First-principles data

MACE-MPA-0 (machine-learned potential) run on Ga3InN4 in Cm finished: average volume per atom = 12.6 Å³ per atom
PET-OMat-S (machine-learned potential) run on face-centered cubic Li finished: average volume per atom = 20.1 Å³ per atom [expt.: volume = 21.35 Å³/atom (diffraction)]
DFT (PBEsol) run on La3Os4Fe4B6 in Fmm2 finished: E_form = -0.32 eV per atom
r2SCAN+rVV10 run on W finished: density of states N(E) averaged over approximately EF ± 0.2 eV = 0.390 states/eV per atom, Fermi-surface average of vF = 8.544 10⁵ m/s, modulus of rigidity (Hill average) = 163.7 GPa, isotropic Young's modulus in the Voigt–Reuss–Hill (VRH) scheme = 420.9 GPa, elastic constant C11 = 562.1 GPa, elastic constant C12 = 209.4 GPa [expt.: shear modulus = 152 GPa (bcc), Young's modulus = 411 GPa (fiber), C11 = 523.27 GPa (bcc, single crystal, 300 K, adiabatic), C12 = 198 GPa (bcc)]
DFT-LDA run on fluorite-type Al2Cu in Fm-3m finished: average volume per atom = 15.2 Å³ per atom [expt.: Al2Cu (I4/mcm): volume = 14.96 Å³/atom (diffraction)]
PET-OMat-S+D3(BJ) (machine-learned potential) run on tsumoite (BiTe), -1.5% isotropic strain within the (0001) plane finished: average volume per atom = 33.5 Å³ per atom [expt.: unstrained BiTe (P-3m1): volume = 33.89 Å³/atom (diffraction)]
DFT (PBEsol) run on K2PbGeO4 in C2 (remark: without LO-TO splitting) finished: maximum zone-center phonon frequency (no LO-TO splitting) = 694 1/cm
PBE+D4+SOC run on trigonal Se in P3221 finished: relative energy vs. the P3121 polymorph = 0.00 meV/atom
DFT (PBEsol) run on LaMn4Al8 in I4/mmm, -2.25% biaxial strain in the (001) plane, other dimensions held finished: net magnetic moment μ = 0.61 μ_B/atom
r2SCAN meta-GGA run on VFeC in P3m1, at 8 GPa finished: density of states N(E) averaged over approximately EF ± 0.2 eV = 0.612 states/eV per atom, Fermi-surface average of vF = 3.080 10⁵ m/s, spin polarisation in the vicinity of the Fermi level = 24.80 %, largest atomic spin magnetic moment = 1.953 Bohr magnetons
SCAN run on Sc2InGaAl2N6 in P1 (remark: doubtful: it includes the strain energy of another functional's geometry) finished: total energy minus that of the C2 configuration in which 71% of pairs are unlike = -3.922 meV/atom
HSEsol run on half-Heusler MgLiN finished: computed bandgap = 3.42 eV [expt.: MgLiN (alloy, Fm-3m): band gap = 3.3 eV]